Simulation summary

Formula & Symmetry & System & Functional & Remark & Result & measured \\
\hline
Mg$_{3}$YRhNi$_{7}$ & #8 & Ca on the Mg site (next to 1 Mg, 9 Ni, 3 Rh and 3 Y), 1 in 9 & SCAN+rVV10 & - & mean density of states in a window of roughly ±0.4 eV centred on E$_{F}$ 0.887 states/eV per atom & - \\
(11$\bar{2}$0)-oriented Rb$_{2}$KRhCl$_{6}$ surface & #164 & 10.5 Å film & DFT-PBEsol & - & VBM depth below vacuum 5.51 eV & - \\
(10$\bar{1}$0)-oriented WTiC$_{2}$ surface & #157 & 5.9 Å film & DFT-r2SCAN & - & surface energy per unit area 2.34 J m-2 & - \\
monoclinic gadolinium niobate & - & C on the O site (3-fold site), 1 in 16 & DFT-PBEsol & doubtful: a label or description may not fit the structure that was computed & calculated width of the largest electronic gap close to E$_{F}$ 1.108 eV; calculated HOMO-LUMO gap 0.634 eV & undoped GdNbO4 (monoclinic fergusonite, C2/c): band gap = 4.93 eV (powder, UV-vis diffuse reflectance) \\
Y$_{3}$Sb$_{2}$Se & #164 & - & N12 & - & mean density of states in a window of roughly ±0.2 eV centred on E$_{F}$ 0.334 states/eV per atom & - \\
(111)-oriented YbPb$_{3}$ surface & #221 & 8.3 Å film & DFT-PBEsol & - & surface energy per unit area 0.57 J m-2 & - \\
(110)-oriented CsUAuSe$_{3}$ surface & #63 & 4.0 Å film & DFT-PBEsol & - & E$_{vac}$ − E$_{F}$ 3.44 eV & - \\
Sr$_{2}$P & #227 & - & MS-B86bl & - & mean density of states in a window of roughly ±0.4 eV centred on E$_{F}$ 0.410 states/eV per atom & - \\
Ba$_{2}$SrB$_{2}$O$_{6}$ & #12 & neutral interstitial Ba, 33-atom cell, from the pure elements & DFT-PBEsol & - & E$_{form}$ 4.43 eV & - \\
Ca$_{2}$ScPd$_{3}$As$_{4}$ & #115 & - & BEEF-vdW & - & mean density of states in a window of roughly ±0.4 eV centred on E$_{F}$ 0.370 states/eV per atom & - \\
NbRh$_{5}$Si & #123 & neutral N interstitial, 28-atom cell & DFT-HSE06 & - & mean density of states in a window of roughly ±0.4 eV centred on E$_{F}$ 0.475 states/eV per atom & - \\
α-vanadium pentoxide & #59 & Ge on the O site (1-fold site), 1 in 20 & PBEsol+DMFT & - & largest long-lived d-shell local moment in the paramagnetic state 0.736 Bohr magnetons; max. instantaneous d moment 1.622 Bohr magnetons & - \\
Sc$_{3}$AlO$_{6}$ & #12 & - & DFT (LDA) & - & calculated width of the largest electronic gap close to E$_{F}$ 3.104 eV; calculated HOMO-LUMO gap 3.104 eV & - \\
cesium nickel fluoride & #160 & neutral Cs monovacancy (site 1 of 2), 30-atom cell & DFT-PBEsol & doubtful: the moment doesn't fit the electron count, so bands are partly filled on this k-mesh & cell spin magnetic moment 4.524 Bohr magnetons; maximum atom-resolved spin moment 1.741 Bohr magnetons & - \\
MgPt$_{5}$As & #123 & Sb on the As site, 1 in 4 & TPSS & doubtful: it includes the strain energy of another functional's geometry & substitutional energy 0.24 eV & - \\
Sn7Ge4Si & P3m1 & - & DFT-PBEsol & - & mean density of states in a window of roughly ±0.4 eV centred on E$_{F}$ 0.136 states/eV per atom & - \\
MoVSe$_{2}$Te$_{2}$ & #6 & two-dimensional crystal, 2 layers & r²SCAN+rVV10 & - & calculated band-gap energy 0.00 eV & - \\
ErAgW2O8 & C2/m & neutral O vacancy (site 1 of 5), 24-atom cell, from the pure elements & MS1 & doubtful: it includes the strain energy of another functional's geometry & E$_{form}$ 3.84 eV & - \\
La2YScO6 & R3 & Sr substituting for La (site 2 of 2), 1 in 6 & optPBE-vdW & doubtful: it includes the strain energy of another functional's geometry & substitutional energy 3.41 eV & - \\
Mn$_{3}$Pt & #221 & Ru on the Mn site, 16.7% Ru & PBEsol+DMFT & - & largest long-lived d-shell local moment in the paramagnetic state 2.659 Bohr magnetons; max. instantaneous d moment 3.105 Bohr magnetons & - \\
Hf2ZrS4Se2 & P-3m1 & neutral Zr interstitial, 36-atom cell & DFT (LDA) & - & maximum atom-resolved spin moment 0.000 Bohr magnetons & - \\
LiTaRuSi & #216 & neutral Si-on-Ru antisite defect, 32-atom cell & HSEsol & doubtful: the moment doesn't fit the electron count, so bands are partly filled on this k-mesh & calculated HOMO-LUMO gap 0.000 eV; cell spin magnetic moment 3.495 Bohr magnetons; maximum atom-resolved spin moment 0.433 Bohr magnetons & - \\
Mo$_{3}$Te$_{4}$ & #148 & vanadium on the Mo site, 1 in 12 & DFT-HSE06 & - & substitutional energy -0.07 eV & - \\
La$_{4}$IrSe$_{2}$S & #10 & neutral S-on-Se antisite defect (site 2 of 2), 32-atom cell, from the pure elements & BLYP & doubtful: it includes the strain energy of another functional's geometry & E$_{form}$ -0.32 eV & - \\
L12 Fe$_{3}$Ge & - & Si on the Ge site, 25% Si & rev-vdW-DF2 & - & mean density of states in a window of roughly ±0.4 eV centred on E$_{F}$ 0.945 states/eV per atom; spin polarisation of the electronic states near the Fermi level -53.10 %; cell spin magnetic moment 24.76 Bohr magnetons; maximum atom-resolved spin moment 2.089 Bohr magnetons & - \\
HfTi5V2N4 & Pm & - & rVV10 & - & mean density of states in a window of roughly ±0.4 eV centred on E$_{F}$ 0.582 states/eV per atom & - \\
Ti$_{2}$Se$_{3}$ & #11 & - & DFT-HSE06 & doubtful: it includes the strain energy of another functional's geometry & formation energy from the elements -1.32 eV atom⁻¹ & - \\
Ti$_{2}$Ni & #140 & - & DFT-r2SCAN & - & a-axis lattice constant 5.998 Å; lattice parameter c 4.902 Å & - \\
La2WN4 & Fddd & (010) surface, 8.0 Å film & r²SCAN+SOC & doubtful: it includes the strain energy of another functional's geometry & surface energy per unit area 1.45 J m-2 & - \\
(100)-oriented SrB$_{2}$C$_{2}$ surface & #127 & 10.8 Å film & DFT-r2SCAN & - & VBM depth below vacuum 4.14 eV & - \\
(10$\bar{1}$1)-oriented BaGa$_{3}$ surface & #194 & 7.3 Å film & DFT-HSE06 & doubtful: it includes the strain energy of another functional's geometry & surface energy per unit area 0.54 J m-2 & - \\
CoC$_{4}$N$_{2}$H$_{4}$Cl$_{2}$ & - & two-dimensional crystal & HSEsol & - & EA 4.02 eV & - \\